crystal	space group	system	experiment	method	remark	calculated bandgap [eV]
La3FeAl2O9	P4/mmm	-1.2% biaxial strain in the (001) plane	-	PBEsol	-	0.00
zirconium diselenide (ZrSe2)	P-3m1	-	band gap = 1.18 eV	HSE06	doubtful: the step to a band edge, which was taken from another method's bands, may not hold here	0.62